formula; symmetry; system; theory; remark; result; lab value
orthorhombic AlSc3N4; Cmmm, No. 65; -; DFT (LDA); -; "cell parameter a 6.128 angstrom; unit-cell parameter b 8.734 angstrom; c 3.075 angstrom; density ρ 4.396 g/cm³; average nearest-neighbor distance 2.151 angstrom; minimum first-shell coordination distance d_min of Sc 2.171 angstrom"; -
zinc-blende BP; F-43m; -1.5% uniaxial strain along [111]; GFN1-xTB (tight binding); -; min. optical phonon freq. at Γ (imag. as negative) 787.1 cm-1; -
monoclinic ReMoS4; Cm, No. 8; -; PBE+D3(BJ); -; D(E) averaged from about 0.2 eV below to about 0.2 eV above E_F 0.447 states/eV per atom; -
monoclinic NbTaO5; P21/m, No. 11; +1.6% biaxial strain in the (001) plane; DFT-PBEsol; -; harmonic average of the effective mass of holes over crystal directions 2.243 m_e; -
orthorhombic WSb2; Fdd2, No. 43; -; SevenNet-0 (machine-learned potential); -; cell volume per atom 22.7 Å3/atom; -
trigonal InAl5N6; P31m, No. 157; -1.5% biaxial strain in the (0001) plane; PBEsol+D3(BJ); -; "E(ε) − E(0) 6.861 meV per atom; mean in-plane stress (negative in compression) -6.673 GPa"; -
orthorhombic AlGaN2; Pmn21, No. 31; -; PW91; -; harmonic average of the effective mass of holes over crystal directions 0.625 m_e; -
trigonal ZnCdMgSe3; P3m1, No. 156; -; DFT-PBEsol; without LO-TO splitting; highest phonon wavenumber at q = 0 (without LO–TO splitting) 299 cm-1; -
MnTe; P63/mmc; -; WC; -; "mean carrier speed at the Fermi energy 3.243 10⁵ m/s; maximum atom-resolved spin moment 3.745 Bohr magnetons"; ordered moment 4.62 μB (for Mn, at 2 K, by neutron diffraction, on a single crystal)
rhombohedral YScO3; R32, No. 155; -; DFT-PBEsol; -; cell volume per atom 12.8 Å3/atom; -
monoclinic VCr3TaN5; Cm, No. 8; +3.6% uniaxial strain along [010]; DFT-PBEsol; -; "cell parameter a 11.51 angstrom; unit-cell parameter b 2.843 angstrom; c 5.380 angstrom; density ρ 8.676 g/cm³; average nearest-neighbor distance 2.003 angstrom; minimum first-shell coordination distance d_min of Ta 2.078 angstrom"; -
Ca2TiSiO6; Fm-3m; +1.5% biaxial strain in the (001) plane; DFT-PBEsol; doubtful; harmonic average of the effective mass of holes over crystal directions 1.098 m_e; -
cubic K2TeCl6; -; -; DFT-PBE; -; cell volume per atom 29.4 Å3/atom; volume 28.96 Å³/atom (diffraction)
SnSSe; -; 2D form, +0.8% biaxial strain in its plane; DFT-PBE; without LO-TO splitting; highest phonon wavenumber at q = 0 (without LO–TO splitting) 306 cm-1; -
rhombohedral AgNO3; R3c, No. 161; -; DFT-PBE; -; cell volume per atom 13.6 Å3/atom; AgNO3 (Pbca): volume 12.97 Å³/atom (diffraction)
hexagonal CdTe; P63/mmc, No. 194; -; revPBE+D3(BJ); -; cell volume per atom 26.9 Å3/atom; CdTe (F-43m): volume 34.01 Å³/atom (diffraction)
trigonal Zn5MgO6; P-3m1, No. 164; -2% uniaxial strain along [11-20]; DFT-PBE; -; cell volume per atom 10.0 Å3/atom; -
1T-SnSe2; P-3m1; -; PBEsol+D3(BJ); without LO-TO splitting; highest phonon wavenumber at q = 0 (without LO–TO splitting) 245 cm-1; -
tetragonal HfGeSi2O8; I-4m2, No. 119; -0.8% biaxial strain in the (001) plane; DFT-PBE; -; cell volume per atom 10.3 Å3/atom; -
thortveitite-type Y2Si2O7; -; +1.5% biaxial strain in the (100) plane, other dimensions held; DFT-PBEsol; -; "E(ε) − E(0) 4.853 meV per atom; mean in-plane stress (negative in compression) 4.283 GPa"; -
smithsonite (ZnCO3); R-3c; -; PBE0@PBE; -; computed energy gap 6.68 eV; -
trigonal AlLiS2; P3m1, No. 156; -3% biaxial strain in the (0001) plane; GW (G0W0 from PBE); -; computed minimum direct energy gap 3.459 eV; -
NbNBr; Pmn21; +1% uniaxial strain along [100]; r2SCAN+D3(BJ); -; "cell parameter a 3.273 angstrom; unit-cell parameter b 7.941 angstrom; c 4.940 angstrom; density ρ 4.832 g/cm³; average nearest-neighbor distance 2.131 angstrom; minimum first-shell coordination distance d_min of N 1.865 angstrom"; -
CdSiMoO6; P312; +2.4% uniaxial strain along [1-100]; DFT-PBEsol; -; cell volume per atom 11.3 Å3/atom; -
orthorhombic Ba2Si3; Imm2, No. 44; -; MACE-MPA-0 (machine-learned potential); -; cell volume per atom 30.3 Å3/atom; -
cubic FeTiSr2O6; Fm-3m, No. 225; +3% uniaxial strain along [110]; DFT-r2SCAN; -; cell volume per atom 11.8 Å3/atom; -
rhombohedral Mg2GeSiO6; R3, No. 146; -; DFT-PBE; -; "elastic stiffness constant C13 72.01 GPa; elastic stiffness constant C33 305.3 GPa; elastic stiffness constant C44 84.67 GPa; Poisson's ratio (Hill) 0.252; longitudinal wave speed c_L in a polycrystal 8.616 km/s; speed of sound (shear waves, polycrystal) 4.959 km/s"; -
Ta2GeO2; -; sheet; WC; -; D(E) averaged from about 0.2 eV below to about 0.2 eV above E_F 0.582 states/eV per atom; -
Pt5CoSi2Ge; Amm2; -; DFT-PBEsol; -; cell volume per atom 14.1 Å3/atom; -
monoclinic Cd3Al3InSc2O12; Cm, No. 8; on the lattice of Sc2InAl3Mg3O12; DFT (LDA); -; m_e* 0.44 m_e; -
HfO2; Pbca; +2.4% biaxial strain in the (001) plane; DFT-PBE; -; cell volume per atom 12.0 Å3/atom; unstrained HfO2 (Pbca): volume 11.04 Å³/atom (diffraction)
cubic NaI; Fm-3m, No. 225; +0.5% biaxial strain in the (111) plane; AM05; -; "harmonic average of the effective mass of holes over crystal directions 0.808 m_e; E(ε) − E(0) -0.017 meV per atom; mean in-plane stress (negative in compression) 0.121 GPa"; -